Calculated properties

monoclinic Y₂GeSiO₇ (Cm) / MACE-MPA-0 (machine-learned potential) / lowest optical-branch frequency at the BZ center (negative for an imaginary mode): 98.35 cm^-1
orthorhombic ZrCrCu₆ (Pmm2) / DFT-PBE (remark: doubtful) / total magnetic moment per atom: 0.40 Bohr magnetons per atom
monoclinic Fe₃Rh₃AsP₂ (Pm), +2.25% uniaxial strain parallel to [010] / MACE-MPA-0 (machine-learned potential) / volume: 13.1 A^3/atom
trigonal Al₅InSb₆ (P31m) / optB88-vdW / calculated lowest direct bandgap: 0.978 eV
triclinic SbTiNbO₆ (P1̄), under biaxial strain of -1% in the (001) plane / DFT-PBEsol (remark: doubtful) / average electron effective mass: 2.16 m0
BaCuF4 (Cmc21), -2% uniaxial strain along [100] / DFT-PBEsol (remark: doubtful) / uniaxial tensile stress (negative in compression): -1.106 GPa
VSnS₄, two-dimensional crystal / vdW-DF-cx / work function: 5.88 eV
orthorhombic VWN₂ (Pmm2), under biaxial strain of +1.6% in the (001) plane / DFT-PBE / electronic DOS in a window of about ±0.2 eV centered on the Fermi energy: 0.510 states/eV per atom / strain energy per atom: 11.66 meV per atom / average in-plane stress (tensile positive): 12.41 GPa
trigonal ZnSiN₂ (P3m1), under biaxial strain of +1.2% in the (0001) plane / PBE+D3 / strain energy per atom: 3.531 meV per atom / average in-plane stress (tensile positive): 4.468 GPa
trigonal Y₃Sc₂InN₆ (P3m1), under biaxial strain of +0.5% in the (0001) plane / DFT-PBE / unit cell dimension a: 3.387 Å / cell parameter along the c axis: 16.28 Å / crystallographic density Dx: 5.705 g/cm^3 / average nearest-neighbor distance ⟨dNN⟩: 2.362 Å / shortest center-to-vertex distance in the Y coordination polyhedron: 2.393 Å / first-shell Y bond distance (max.): 2.436 Å
delafossite CuTaN2 (R-3m), -0.8% biaxial strain in the (10-10) plane / DFT (r2SCAN) (remark: doubtful) / average electron effective mass: 0.35 m0
tetragonal Mo₂N (I4₁/amd), under biaxial strain of +3.6% in the (001) plane / PET-OMAD-S (machine-learned potential) / strain energy per atom: 43.54 meV per atom / average in-plane stress (tensile positive): 15.82 GPa
trigonal B₃PAsSb (P3m1) / DFT (r2SCAN) / hole eff. mass (directional harmonic avg.): 0.252 m0
orthorhombic HfTiV₂O₈ (Cmm2), -2.4% uniaxial strain parallel to [100] / DFT-PBE / volume: 10.9 A^3/atom
orthorhombic MnHfO₂Br₂ (Pmm2), +2.4% uniaxial strain parallel to [010] / rev-vdW-DF2 (remark: doubtful) / average electron effective mass: 3.75 m0
cubic RbPbBr₃ (Pm3̄m), at 2 gigapascals / GLLB-SC / calculated lowest direct bandgap: 1.706 eV
Fe2MoO6 (P42/mnm) / PBE+U / volume: 11.0 A^3/atom
TaNb2VO10 (Pm), +1% uniaxial strain along [010] / PBEsol+U (remark: doubtful: the differences between the cells may be largely numerical noise or rounding) / hole eff. mass (directional harmonic avg.): 2.460 m0
Pb4S3Se (R-3m) / PET-MAD-S 1.6 (machine-learned potential) / lowest optical-branch frequency at the BZ center (negative for an imaginary mode): 34.20 cm^-1
TiN, at 6 gigapascals / DFT-PBE / total density of states (TDOS) at EF: 0.419 states/eV per atom / ⟨vF⟩: 7.171 10⁵ m/s
trigonal Sn₂GeSeTe₂ (P3m1), +1.5% shear deformation between [11̄00] and [0001] / PBE0@PBE / calculated lowest direct bandgap: 1.004 eV
GeBiSb3Te7 (P3m1) / DFT (r2SCAN) (remark: doubtful: it includes the strain energy of another functional's geometry) / E_form: -0.12 eV per atom
Na2CrFeF6 (C2/m), -2% biaxial strain in the (001) plane / DFT-PBE / total magnetic moment per atom: 0.75 Bohr magnetons per atom
CoAg2Al3 (P3m1), no spin / DFT-PBEsol / unit cell dimension a: 2.834 Å / cell parameter along the c axis: 12.88 Å / crystallographic density Dx: 6.591 g/cm^3 / average nearest-neighbor distance ⟨dNN⟩: 2.625 Å
AuLi2AsTe4 (P-42m) / DFT-PBEsol / electronic DOS in a window of about ±0.2 eV centered on the Fermi energy: 0.376 states/eV per atom
tetragonal ScInN₂ (P4/mmm) / DFT (LDA) / stiffness matrix element C33: 321.0 GPa / stiffness matrix element C44: 133.3 GPa
SiSn (P63mc) / MACE-MPA-0 (machine-learned potential) / lowest optical-branch frequency at the BZ center (negative for an imaginary mode): 67.30 cm^-1
TiNiSi (F-43m) / DFT-PBE / calculated lowest direct bandgap: 1.320 eV
antiperovskite Co₃GaN / LAK (remark: doubtful) / volume: 10.9 A^3/atom
B2 BeNi / DFT-PBEsol / electronic DOS in a window of about ±0.2 eV centered on the Fermi energy: 0.471 states/eV per atom / ⟨vF⟩: 4.286 10⁵ m/s / Drude plasma energy ħω_p averaged over directions: 6.518 eV / directionally averaged resistivity–mean free path product: 6.699 10⁻¹⁶ Ω m²
α-MoSi₂, under biaxial strain of -2% in the (110) plane / CHGNet 0.3.0 (machine-learned potential) / volume: 13.4 A^3/atom; vs lab value: unstrained MoSi2 (I4/mmm): volume = 13.42 Å³/atom (diffraction)
Ag2Nb3S6Te (Amm2), -3% biaxial strain in the (001) plane / DFT (r2SCAN) / volume: 18.9 A^3/atom